Simulation summary

PBEsol run on intermetallic TiFe2Co2Au (Imm2) (remark: doubtful) finished: ΔH_mix relative to TiCo4Au (F-43m) and TiFe4Au (F-43m) = -30.43 meV per atom, polycrystalline Poisson's ratio ν (Hill average) = 0.282, v_L (polycrystal) = 5.540 km/s, transverse sound velocity v_t of the polycrystalline aggregate = 3.052 km/s, Debye temperature from elastic constants = 438.3 K
WC run on AgAuSn (I4mm) (remark: doubtful: it includes the strain energy of another functional's geometry) finished: relative energy vs. the F-43m polymorph = -8.80 meV per atom
r2SCAN+rVV10 run on In2GaF5 (indium gallium fluoride) (I4mm), +1% uniaxial deformation along [110] finished: energy difference ΔE with respect to the unstrained lattice = 0.061 meV per atom, uniaxial stress (tension positive) = 0.103 GPa
PBEsol run on Hf2TiMoN4 (hafnium titanium molybdenum nitride) (P2/m) finished: volume per atom = 10.5 Å³ per atom
r2SCAN run on Ti2Zr2GeSi (P4mm), +2% equibiaxial strain in (001), other strain components zero finished: calculated VBM–CBM gap = 0.00 eV
r2SCAN run on Mg2GeO4 (Fd-3m), -2% biaxial strain in the (001) plane (remark: without LO-TO splitting) finished: top zone-centre optical mode = 795 cm-1; vs experiment: unstrained Mg2GeO4 (Fd-3m): highest zone-centre phonon 777 cm⁻¹ (powder, Raman)
B3PW91 run on GaIn2AsSb2 (P-4m2) (remark: doubtful: the run may have ended in a false, metastable or unconverged electronic or spin state) finished: calculated lowest direct bandgap = 0.314 eV
r2SCAN run on IrBaAsO6 (P312) finished: total magnetic moment per atom = 0.22 Bohr magnetons per atom
r2SCAN+D3(BJ) run on titanium trisulfide (Cmcm), biaxially strained by -1.5% in the (010) plane finished: a-axis length = 4.899 angstrom, b = 17.78 angstrom, c-axis length = 3.349 angstrom, calculated density = 3.279 g/cm3, mean NN distance = 2.239 angstrom, shortest center-to-vertex distance in the S coordination polyhedron = 2.033 angstrom; vs experiment: unstrained TiS3 (phase not stated): density 3.21 g/cm³ (powder, monoclinic)
HSE06 run on half-Heusler niobium iron antimonide, biaxially strained by -1% in the (001) plane finished: calculated VBM–CBM gap = 1.22 eV; vs experiment: unstrained NbFeSb (F-43m): band gap 0.51 eV (at an unstated temperature, from high-temperature transport measurements)
PET-MAD-S 1.6 (machine-learned potential) run on FrBaF3 (francium barium fluoride) (R3c) (remark: without LO-TO splitting) finished: top zone-centre optical mode = 394 cm-1
rVV10 run on Bi2OS2 (P4/nmm), shear strain of +6.75% between the [001] and [100] directions finished: lowest q = 0 optical phonon frequency ν_opt (minus sign if imaginary) = 22.03 cm-1
r2SCAN run on GdGeO (C2/m) (remark: doubtful) finished: electron band mass = 0.76 m0
r2SCAN run on NbW5 (P-3m1) finished: ρ(300 K) = 4.3 micro-ohm cm
HSE06 run on molybdenum tetraphosphide (C2/c) finished: volume per atom = 16.0 Å³ per atom
PBEsol run on B19 PtMo (remark: without LO-TO splitting) finished: top zone-centre optical mode = 227 cm-1